First-principles data

triclinic W2Sc2BC2 in P1, (001) biaxial strain, ε∥ = +1.6%, ε⊥ = 0
functional: HSE03
calculated Eg: 0.00 eV

orthorhombic ZrSeTe in I2_12_12_1, uniaxial strain ∥ [010]: +1%, transverse dimensions constant
functional: GW (G₀W₀@HSE06)
calculated minimum direct energy gap: 2.677 eV
median photon energy hν for optical transitions: 5.089 eV

orthorhombic NiW3NbSi7 in Pmm2
functional: LDA
DOS within ~0.4 eV of EF: 0.531 states/eV per atom

orthorhombic P4N6O in Pnnm
functional: HSE06
remark: doubtful
mh* (harmonic average over directions): 2.174 mₑ

In3As2Sb in P-3m1
functional: PET-OMat-S (machine-learned potential)
single-crystal elastic constant C44: 22.63 GPa
VRH Poisson's ratio: 0.361
longitudinal wave speed cL in a polycrystal: 3.300 km s⁻¹
transverse acoustic velocity vT in polycrystalline form: 1.538 km s⁻¹
Debye temperature derived from elastic moduli: 175.3 K

SeO2 in Pmc21, +1% biaxial strain in the (010) plane
functional: HSE06+BSE
electron–hole binding energy of the lowest direct excitonic state: 1.199 eV
energy of the first bright exciton: 4.196 eV
onset of the high-absorption region (α ≥ 10/μm): 4.028 eV
optical reflectivity at a wavelength of 589 nm: 13.02 %
n(589 nm): 2.129
expt.: unstrained SeO2 (P42/mbc): refractive index 1.76 (at 589 nm)

FeSi2 in Cmce, -3% biaxial strain in the (100) plane
functional: TASK
mh* (harmonic average over directions): 0.824 mₑ
expt.: unstrained FeSi2 (Cmce): hole mass 0.9 m_e (multi-band fit to Udono's measured conductivity)

orthorhombic RhCo3Ir2 in Pmm2
functional: PBEsol
optical reflectivity at a wavelength of 589 nm: 74.50 %
n(589 nm): 2.880
k at 589 nm: 5.489
n(193 nm): 1.052
k at 193 nm: 1.947

orthorhombic Al5CoPdSr in Imm2
functional: PBEsol
V/N: 17.9 Å^3/atom

monoclinic InAu5Pd6 in P2/m
functional: PBEsol
lowest q = 0 optical phonon frequency ν_opt (minus sign if imaginary): 44.72 1/cm

chalcopyrite MgSiAs2, [100]–[001] shear strain: +0.75%
functional: SCAN
onset of the high-absorption region (α ≥ 10/μm): 2.619 eV
optical reflectivity at a wavelength of 589 nm: 31.28 %
n(589 nm): 3.538
k at 589 nm: 0.011
n(193 nm): 1.610
k at 193 nm: 2.451

rhombohedral Ge4Si3C in R3m, under biaxial strain of +1.5% in the (11-20) plane
functional: PET-OMat-S (machine-learned potential)
total energy per atom referenced to zero strain: 4.672 meV per atom
⟨σ∥⟩ (tension positive): 2.515 GPa

monoclinic In4Au5Ni in C2/m
functional: optB88-vdW
DOS within ~0.2 eV of EF: 0.429 states/eV per atom

PdF2-type NiF2 in Pa-3, all spins aligned parallel
functional: evGW0@r2SCAN
calculated Eg: 6.99 eV
expt.: NiF2 (P42/mnm): band gap 9.0 eV

K2Au2SeS5 in C2
functional: PBEsol
E_form: -0.44 eV/atom

orthorhombic Si5Ge4Sn in Imm2, P = 6 GPa
functional: r2SCAN
V/N: 21.0 Å^3/atom